α-PdBi2 (C2/m): calculated and measured properties

Volume. In the lab it is 24.95 Å³/atom (diffraction). Calculations give 26.13 Å³/atom with SevenNet-l3i5 (machine-learned potential), 25.67 Å³/atom with r2SCAN, 25.11 Å³/atom with r2SCAN+rVV10, 24.81 Å³/atom with PBEsol, 24.77 Å³/atom with PET-OMAD-S (machine-learned potential), 26.17 Å³/atom with PBE and 26.24 Å³/atom with PET-OMat-S (machine-learned potential).

Band gap. Measurements give 0 eV (α, a metal, no gap). Calculations give 0.00 eV with r2SCAN+rVV10, 0.00 eV with PBE, 0.00 eV with PW91, 0.00 eV with LDA, 0.00 eV with r2SCAN and 0.00 eV with PBEsol.

Superconducting temperature. Experiment gives 1.7 K. Calculations give 1.1 K with r2SCAN, by Allen and Dynes formula, 0.99 K with r2SCAN, 0.71 K with PBEsol + spin-orbit coupling, by Allen and Dynes formula, 0.61 K with PBEsol + spin-orbit coupling, 1.1 K with r2SCAN, by McMillan's formula and 0.69 K with PBEsol + spin-orbit coupling, by McMillan's formula.

Electron-phonon coupling. Experiment gives 0.54 (alpha, monoclinic centrosymmetric, single crystal, by McMillan's formula, heat capacity with McMillan analysis). Calculations give 0.51 with PBEsol + spin-orbit coupling and 0.57 with r2SCAN.

Density. Experiment gives 11.65 g/cm³ (α, X-ray density). Calculations give 11.31 g/cm³ with r2SCAN, 11.09 g/cm³ with PBE, 11.56 g/cm³ with r2SCAN+rVV10 and 11.7 g/cm³ with PBEsol.